When YScCr2O8 [F222] is calculated with r2SCAN+U, the Js is 0.16 T. We ran r2SCAN on TiMnAl [Amm2] and found that its Js is 0.16 T and its Fermi-level spin polarization is 5 %. When V2Ni5Pt5 [C2/m] is calculated with r2SCAN, the Js is 0.080 T and the Fermi-level spin polarization is -48 %. We ran r2SCAN on V3Mn2Al [P4mm] and found that its Js is 0.38 T and its Fermi-level spin polarization is 10 %. We ran r2SCAN on CoAgSn4 [C2/c] and found that its Js is 0.065 T and its Fermi-level spin polarization is -15 %. We ran r2SCAN+rVV10 on Cs3EuP2S8 [P21] and found that its Js is 0.17 T and its Fermi-level spin polarization is 86 %. When K2PaV2O7 [C2/m] is calculated with r2SCAN+U, the Js is 0.17 T. We ran r2SCAN+rVV10 on Tl2CuCrSe4 [C2/c] and found that its Js is 0.057 T and its Fermi-level spin polarization is 100 %. In experiments on Ni0.75Pd0.25 (alloy, Fm-3m), the saturation moment per atom is 0.59 μB. When Ni3Pd [Pmm2] is calculated with r2SCAN, the Js is 0.66 T and the Fermi-level spin polarization is -78 %. When Ba3EuBr4F4 [P4mm] is calculated with r2SCAN+rVV10, the Js is 0.28 T. When WNi15Al4 [P4/mmm] is calculated with r2SCAN, the Js is 0.11 T and the Fermi-level spin polarization is -51 %. We ran r2SCAN on Co8Pd [I4/mmm] and found that its Js is 1.75 T and its Fermi-level spin polarization is -58 %. When La9AlSn2 [P4/mmm] is calculated with r2SCAN, the Js is 0.051 T and the Fermi-level spin polarization is 0.0 %. When Ta4FeRh [P4/mcc] is calculated with r2SCAN, the Js is 0.094 T and the Fermi-level spin polarization is 2 %. We ran r2SCAN on K4CePa3N8 [R-3m] and found that its Js is 0.036 T and its Fermi-level spin polarization is -64 %. We ran r2SCAN on Fe3Pd2 [P4/mmm] and found that its Js is 1.71 T and its Fermi-level spin polarization is -63 %. When CuMgSi4O10 [P4/ncc] is calculated with r2SCAN, the Js is 0.062 T. We ran r2SCAN on Cs3Na2HgF9 [P-3m1] and found that its Js is 0.086 T and its Fermi-level spin polarization is -99 %. We ran r2SCAN+rVV10 on KMnThS3 [Cmcm] and found that its Js is 0.31 T and its Fermi-level spin polarization is -100 %. We ran r2SCAN on MnFeCoSb [F-43m] and found that its Js is 1.12 T and its Fermi-level spin polarization is 73 %. When Nb2CrFe [P4/mmm] is calculated with r2SCAN, the Js is 0.24 T and the Fermi-level spin polarization is 14 %. When CoFe3Sb2(PO4)6 [R3] is calculated with r2SCAN+U, the Js is 0.025 T. When Gd2CoSi2 [C2/m] is calculated with r2SCAN, the Js is 1.68 T and the Fermi-level spin polarization is 22 %. We ran r2SCAN+U on Cs3UF7 [Cm] and found that its Js is 0.089 T. We ran r2SCAN+rVV10 on RbTl2UCl8 [P2/m] and found that its Js is 0.030 T. When Ba3Zn4Si2 [C2/m] is calculated with r2SCAN, the Js is 0.031 T and the Fermi-level spin polarization is 0.0 %. We ran r2SCAN on Cs2Tl3OsO6 [C2/m] and found that its Js is 0.047 T and its Fermi-level spin polarization is 100 %. We ran r2SCAN on ordered Zr0.5Ti1.5C [P-3m1] and found that its Js is 0.057 T and its Fermi-level spin polarization is 8 %. We ran r2SCAN+U on La2NiFeO6 [C2/m] and found that its Js is 0.59 T and its Fermi-level spin polarization is 100 %. We ran r2SCAN+U on Ti6VO12 [P-1] and found that its Js is 0.30 T. We ran r2SCAN on HfTaMn [Imma] and found that its Js is 0.15 T and its Fermi-level spin polarization is -12 %. We ran r2SCAN on Sc3AgO [Cmcm] and found that its Js is 0.044 T and its Fermi-level spin polarization is -11 %.